Computed values

Task: estimate the DFT-r2SCAN result for Zr₃Al [Pm3̄n, cubic].
Answer: K0 102 GPa

Q: What does DFT-r2SCAN give for Cu₅MnSe₄ [Imma, orthorhombic]?
A: The modulus of elasticity in shear is 17 GPa and the Young's modulus is 47 GPa.

Task: estimate the HSE06 (on a learned potential's structures, which DFT didn't relax again where its forces were small, with any size correction from that potential's own relaxations, and in HSE06's lattice) result for CaMg7O8 [Fmmm] (ion: H, by: interstitial, directions: 1) (remark: here with no correction for the supercell's size).
Answer: Em (H_i, lowest-barrier path, HSE06) 0.41 eV

Q: What does DFT-r2SCAN give for LiBa₂AlO₄ [Cmc2₁, orthorhombic]?
A: The decomposition energy (negative if stable) is 14 meV per atom.

Task: estimate the r2SCAN+rVV10 result for the (130) surface plane of KY₂CuSe₄ [Cmcm, orthorhombic].
Answer: ionization potential (IP) 4.52 eV

Q: What does DFT-r2SCAN give for FeNi₄N [Cmmm, orthorhombic]?
A: The modulus of elasticity in shear is 53 GPa and the Young's modulus is 145 GPa.

Q: What does B3LYP give for Cu₁₅Al₁₆RhTe₁₆S₁₆ [P1, triclinic] (non-spin-polarized)?
A: The formation energy from the elements is -0.79 eV per atom.

Task: estimate the r2SCAN+rVV10 result for Ge₂Se₃ [R3̄m, rhombohedral].
Answer: formation energy from the elements -0.20 eV per atom

Q: What does DFT-HSE06 give for ordered GaAs₀.₅P₀.₅ [Pmc2₁, orthorhombic]?
A: The calculated minimum direct band gap is 1.77 eV and the calculated SOC-corrected band gap is 1.71 eV.
In experiments on GaAs0.5P0.5 (alloy, F-43m), the band gap is 2.0 eV (300 K). In experiments on GaAs0.5P0.5 (alloy, F-43m), the smallest direct gap is 2.04 eV (polycrystal, 1e+17 carriers per cm³, 300 K, electroreflectance).

Task: estimate the DFT-r2SCAN result for TlLu7Ge4O20 [Pc].
Answer: formation energy from the elements -2.89 eV per atom

Q: What does DFT-r2SCAN give for the (111) surface of Ta3Co4Be7Si [Fm-3m]?
A: The γ_surf is 2.78 J/m².

Q: What does r2SCAN+rVV10 give for Sc3Zr6Ga2Ge6Te [Pnma]?
A: The net spin moment is 0.00 μB/atom.

Task: estimate the DFT-r2SCAN result for Ba₃La₄Ge₁₃ [Cmcm, orthorhombic].
Answer: modulus of elasticity in shear 20 GPa and Young's modulus 53 GPa

Q: What does DFT-r2SCAN give for Sc₃₉N₃₄ [P3̄m1, trigonal]?
A: The elongation ratio of the Wulff shape is 1, the flatness of the equilibrium crystal shape is 1.63, the Wulff-shape surface energy Σγ_hkl A_hkl/ΣA_hkl is 2.08 J/m² and the energy of formation for a particle 5 nanometres in size is -1.792 eV per atom.

Q: What does DFT-r2SCAN give for the (101) surface plane of Li₂PdAl [P4₂/mmc, tetragonal]?
A: The work function Φ is 3.05 eV.

Q: What does DFT-r2SCAN give for the (0001) surface plane of MgHfTi₂ [P3̄m1, trigonal]?
A: The γ_surf is 0.99 J/m².

Task: estimate the DFT-r2SCAN result for the (001) surface plane of BaNb₃O₆ [Immm, orthorhombic].
Answer: γ_surf 0.34 J/m²

Task: estimate the r2SCAN+U result for CrVO₃ [R3̄, rhombohedral].
Answer: volume 9.9 Å³ per atom

Q: What does r2SCAN+U give for Ni₃Mn₃(AsO₄)₄ [R32, rhombohedral] (remark: the magnetic order is undecided)?
A: The net spin moment is 0.23 μB/atom.

Task: estimate the DFT-r2SCAN result for the (001) surface plane of Ca₃Lu₄O₉ [C2/m, monoclinic].
Answer: γ_surf 1.20 J/m²

Task: estimate the r2SCAN+U result for the (100) surface of Cu3Pt2Ta2O12 [Pn-3].
Answer: work function Φ 6.03 eV

Task: estimate the G₀W₀@r2SCAN result for calcium strontium orthosilicate [P2₁/c, monoclinic].
Answer: quasi-particle gap from single-shot GW 7.72 eV

Q: What does DFT-r2SCAN give for VMoO5 [Pnma]?
A: The density is 4.05 g/cm3, the decomposition energy (negative if stable) is 49 meV per atom and the cohesive energy (E_coh) is 5.78 eV per atom.

Task: estimate the DFT-r2SCAN result for WNiPd [Pmmn, orthorhombic].
Answer: formation energy from the elements -0.01 eV per atom

Task: estimate the DFT-r2SCAN result for Ta₃C₂As₂ [R3̄m, rhombohedral].
Answer: formation energy from the elements -0.40 eV per atom

Task: estimate the r2SCAN+rVV10 result for Cu₂BeSiO₄ [I4̄2m, tetragonal].
Answer: calculated minimum direct band gap 0.99 eV

Task: estimate the the study of doping limits (r2SCAN, against HSE06's band edges) result for Nd₂GaIrO₆ [P2₁/c, monoclinic].
Answer: Fermi-level limit for hole doping, measured upward from the top of the valence band -1.57 eV and upper limit of the Fermi level under n-type doping, measured down from the CBM 2.08 eV

Q: What does r2SCAN+rVV10 give for the (0001) surface of Tl2Zr4Te5 [P3m1] (another cut)?
A: The γ_surf is 0.50 J/m².

Task: estimate the DFT-HSE06 result for BaLa2MgSe5 [I4/mcm].
Answer: calculated minimum direct band gap 1.66 eV, density 5.50 g/cm3 and decomposition energy (negative if stable) 26 meV per atom

Q: What does DFT-r2SCAN give for YCuSi [P6₃/mmc, hexagonal]?
A: The modulus of elasticity in shear is 61 GPa and the Young's modulus is 151 GPa.

Task: estimate the DFT-r2SCAN result for Li4Cu2SbP [Pmn21].
Answer: formation energy from the elements -0.43 eV per atom

Q: What does DFT-HSE06 give for TiGeO4 [I-4m2]?
A: The calculated band gap Eg is 4.03 eV.